Computed values

Task: estimate the PBEsol result for Pb3Hg2S5 (space group I4/mmm).
Answer: calculated E_gap 0.00 eV

Task: estimate the TASK result for Al4 Ga1 N1 P4 (space group Imm2) (ε = +2% along [001], all other strain components zero).
Answer: directional harmonic mean hole mass ⟨1/m_h*⟩⁻¹ 0.433 m_e

Task: estimate the PBEsol result for Ba1 Cu1 Fe1 Lu1 O5 (space group P4mm) (+0.75% strain applied along the [110] axis) (remark: not the ground state).
Answer: N(E) within ~0.2 eV of E_F 0.256 states/eV per atom, spin polarisation of the electronic states near the Fermi level -10.10 %, largest on-site spin moment 3.409 Bohr magnetons, E(ε) − E(0) 0.592 meV/atom and σ (uniaxial, tension positive) 2.089 GPa

Q: What does r2SCAN give for the Ru-Rh-Al compound Ru2RhAl3 (space group P4/mmm)?
A: The a is 2.977 Å, the c-axis length is 8.963 Å, the ρ_calc is 8.070 g cm⁻³ and the average nearest-neighbor distance is 2.570 Å.

Task: estimate the LDA result for the Pt-Al compound PtAl5 (space group P-3m1).
Answer: N(E) within ~0.2 eV of E_F 0.383 states/eV per atom

Task: estimate the HSE06 result for the Mg-Mn-Co-Pt compound MgMnCoPt (space group P-43m) (remark: doubtful: it includes the strain energy of another functional's geometry).
Answer: formation energy per atom -0.39 eV/atom

Q: What does PBEsol give for the copper aluminum sulfide CuAlS2 (space group R-3m)?
A: The mean atomic volume is 18.2 Å^3/atom.
Measurements on CuAlS2 (I-42d) find a volume of 18.57 Å³/atom (diffraction).

Task: estimate the MS1 result for Al1 Ge2 O7 Sc1 (space group C2).
Answer: conduction-band effective mass 0.43 m_e